Computed values

PET-OMAD-S (machine-learned potential) run on MgSO₄ [I4₁/amd] (remark: without LO-TO splitting) finished: top optical phonon = 1148 cm-1; vs experiment: MgSO4 (Pnma): highest zone-centre phonon 1256 cm⁻¹ (powder, Raman spectroscopy)
optB86b-vdW run on Rh6ZnGaSn4 [P6/mmm] finished: density of states within about 0.4 eV of the Fermi level = 0.648 states/eV per atom
mBEEF run on Nb2Ru2CN [Imm2] (remark: doubtful: it includes the strain energy of another functional's geometry) finished: energy of formation = -0.15 eV/atom
r2SCAN+D3(BJ)-ATM run on Sr2AgAl [C2] finished: volume = 32.4 Å³/atom
HSE06 hybrid DFT run on HfNbZnIn [P4mm] finished: bulk modulus = 125 GPa
DFT-LDA run on GaAl₂B₂As₅ [R3m] finished: computed smallest direct gap = 0.364 eV
r2SCAN meta-GGA run on lead tin oxide (PbSnO₃) [R3̄], at 9 GPa (remark: without LO-TO splitting) finished: top optical phonon = 663 cm-1
HSE06 hybrid DFT run on GaAl₃Sb₃As [Pmm2], -0.75% biaxial strain in the (100) plane finished: computed band gap = 1.23 eV
HSE06 hybrid DFT run on In₄AlP₂N₃ [Imm2] (remark: doubtful: it includes the strain energy of another functional's geometry) finished: energy of formation = -0.11 eV/atom
PBEsol+SOC run on La₃Sb₂Te [P3̄m1] finished: computed band gap = 0.00 eV
r2SCAN meta-GGA run on vanadium tantalum niobium carbide (V₂TaNbC₄) [Pmmm] finished: energy of formation = -0.59 eV/atom
HSE06 hybrid DFT run on Mg-Cu-Zn-Ga compound MgCu₄Zn₂Ga [P4/mmm] finished: lowest optical phonon at the zone centre (negative if imaginary) = 42.39 cm⁻¹
HSE06 hybrid DFT run on gold aluminum selenide (AuAlSe₂) [I4̄2d] finished: volume = 24.3 Å³/atom
r2SCAN meta-GGA run on ordered PtI₀.₅Br₁.₅ [P1] finished: highest zone-centre vibration of the computed cell = 236.1 cm⁻¹, energy of mixing from PtI2 and PtBr2 in the P21/c structure = 4.879 meV/atom
r2SCAN meta-GGA run on potassium silver fluoride (KAgF₆) [R3̄m], at 3 GPa (remark: without LO-TO splitting) finished: top optical phonon = 641 cm-1
DFT (PBEsol) run on Sr-Pt-Zn compound Sr₂PtZn [R3m] finished: volume = 31.9 Å³/atom